Computed values

With DFT (r2SCAN), we obtain for Ga$_{3}$AlN$_{4}$ (P3m1) a calculated maximum gap around the Fermi energy of 2.564 eV and a calculated energy separation between the highest filled and lowest empty states of 2.564 eV. As measured, Al0.25Ga0.75N (alloy) has an optical gap of 4.2 eV (film, nanostructure, 10 K, approximate absorption edge, waveguide layer in GaN quantum dot heterostructure, photoluminescence excitation).
With SevenNet-l3i5 (machine-learned potential), we obtain for SnCa$_{2}$ZnHf$_{4}$O$_{12}$ (Immm) a bulk modulus K of 169 GPa.
With DFT (r2SCAN), we obtain for the neutral Sb vacancy in CuMnSb (I$\bar{4}$m2) (24-atom cell, from the pure elements) (remark: doubtful: it includes the strain energy of another functional's geometry) a formation energy E$_{f}$ of 2.70 eV.
With PBEsol+D3(BJ), we obtain for a nanosheet of 2H-SnS$_{2}$ (2 layers) a harmonic mean of the directional hole effective masses of 1.426 m₀.
Calculations on the neutral Bi vacancy (site 1 of 3) in gamma-PtBi$_{2}$ (27-atom cell) with DFT (r2SCAN) yield an average nearest-neighbor outward relaxation at the defect site of -0.088 Å and a maximum host-atom displacement Δr$_{max}$ of 0.135 Å.
Calculations on the (001) KSbS$_{2}$ surface (C2/c) (14.6 Å film) with DFT-LDA yield a VBM depth below vacuum of 4.96 eV.
With PET-MAD-S 1.6 (machine-learned potential), we obtain for MoWSi$_{4}$ (P4/nmm) an enthalpy of formation of -0.39 eV per atom.
Calculations on the (110) beta-cristobalite SiO$_{2}$ surface (I$\bar{4}$2d) (10.6 Å film) with DFT (PBEsol) yield a calculated lowest direct bandgap of 3.793 eV. Measurements on bulk SiO2 (P42/mnm) find an optical gap of 8.75 eV (single crystal, 290 K, optical absorption threshold).
Calculations on the (0001) TiC surface (P6$_{3}$/mmc) (4.3 Å film) with rVV10 yield an EA of 3.77 eV.
With DFT (PBEsol), we obtain for the (110) surface of KF (Fm-3m) (7.5 Å film) an EA of 0.86 eV.
Calculations on the (010) surface of TaVO5 (P21/m) (7.5 Å film) with DFT (r2SCAN) yield an average distance from each atom to its closest neighbor of 1.759 Å, a slab thickness d between the centres of the outermost atoms of 6.199 Å and a minimum atomic pair distance r$_{min}$ of 1.592 Å.
Calculations on the (101) RhPb$_{2}$ surface (I4/mcm) (6.6 Å film) with DFT (r2SCAN) yield a density of electronic states g(E) within roughly 0.2 eV on either side of the Fermi level of 0.531 states/eV per atom.
Calculations on a nanosheet of WCSe (Pmn2$_{1}$) (1 layer) with DFT-LDA yield a density of electronic states g(E) within roughly 0.2 eV on either side of the Fermi level of 0.470 states/eV per atom.
Calculations on a sheet of BiSb3Te6 (Pm) (2 layers) with DFT-LDA yield an EA of 4.58 eV.
Calculations on hexagonal GeSb$_{2}$Te$_{4}$ (R$\bar{3}$m) with DFT (PBE) yield an atomic volume of 30.4 Å^3/atom.
With DFT (PBEsol), we obtain for an Y-for-Zr substitution in ZrNbO$_{4}$ (P$\bar{4}$m2) (1 in 4) an energy of substitution of -1.41 eV.
With PET-OMAD-S (machine-learned potential), we obtain for Cu4Bi3SbS8 (Pm) a bulk modulus K of 58 GPa.
With DFT (PBEsol), we obtain for the (110) FeCoB surface (Fmmm) (5.3 Å film) a total magnetic moment per atom of 1.05 μB per atom.
Calculations on a Sb-for-Ge substitution in MoGeSi (I4mm) (1 in 9) with DFT (PBEsol) yield an a-axis length of 3.263 Å, a c-axis lattice parameter of 8.083 Å, a mean dopant-site bond length (CN = 10) of 2.727 Å and a change in cell volume per atom of 1.969 %.
With DFT (PBEsol), we obtain for the (11$\bar{2}$0) TaP surface (P$\bar{6}$m2) (8.2 Å film) an average distance from each atom to its closest neighbor of 2.476 Å, a slab thickness d between the centres of the outermost atoms of 6.682 Å and a minimum atomic pair distance r$_{min}$ of 2.448 Å.
Calculations on In4AsP2Sb (P-42m) with PET-MAD-S 1.6 (machine-learned potential) yield a v$_{L}$ (polycrystal) of 4.157 km/s, a transverse wave speed c$_{T}$ in a polycrystalline solid of 2.197 km/s and a Debye temperature from elastic constants of 239.3 K.
With DFT-LDA, we obtain for Pt4GeSi3 (P21/m) a density of electronic states g(E) within roughly 0.4 eV on either side of the Fermi level of 0.267 states/eV per atom.
With SevenNet-l3i5 (machine-learned potential), we obtain for GeC3Si16 (P1) a v$_{L}$ (polycrystal) of 7.661 km/s, a transverse wave speed c$_{T}$ in a polycrystalline solid of 4.038 km/s and a Debye temperature from elastic constants of 521.4 K.
With DFT (PBEsol), we obtain for neutral antisite Si on the Ge sublattice in SiGe (Pmma) (32-atom cell) a calculated maximum gap around the Fermi energy of 0.298 eV and a calculated energy separation between the highest filled and lowest empty states of 0.298 eV. Experimentally, Si0.5Ge0.5 (alloy, amorphous) has an optical gap of 1.43 eV (film, hydrogenated a-Si,Ge:H, about 50 at.% Ge, magnetron sputtered, Tauc plot).
Calculations on SnGe9Si6 (P3m1) with GFN1-xTB (tight binding) yield a calculated energy separation between the highest filled and lowest empty states of 0.053 eV.
With r²SCAN+rVV10, we obtain for GeH (P$\bar{3}$m1) an average electron effective mass of 0.07 m₀.
Calculations on a nanosheet of BiTeI (P3m1) (3 layers) with PET-OMat-S+D3(BJ) (machine-learned potential) yield a cleavage energy of 0.29 J/m2.
With PET-OMat-S (machine-learned potential), we obtain for the (001) ZrGe surface (Fm$\bar{3}$m) (5.4 Å film) a surface energy γ of 0.96 J/m2.
Calculations on Ba$_{2}$HfPbO$_{6}$ (P4/mmm) with MACE-MPA-0 (machine-learned potential) yield an atomic volume of 15.6 Å^3/atom.
Calculations on Sr2ZrTiO6 (I4/m) with vdW-DF-C09 yield a calculated maximum gap around the Fermi energy of 2.614 eV and a calculated energy separation between the highest filled and lowest empty states of 2.614 eV.
Calculations on Bi substituting for Sn in Cu3Sn (P63/mmc) (1 in 6) with PW91 yield a density of electronic states g(E) within roughly 0.4 eV on either side of the Fermi level of 0.265 states/eV per atom.
Calculations on the (11$\bar{2}$0) CdZnNF surface (P3m1) (5.1 Å film) with DFT (PBE) (remark: doubtful: it includes the strain energy of another functional's geometry) yield a surface energy γ of 0.60 J/m2.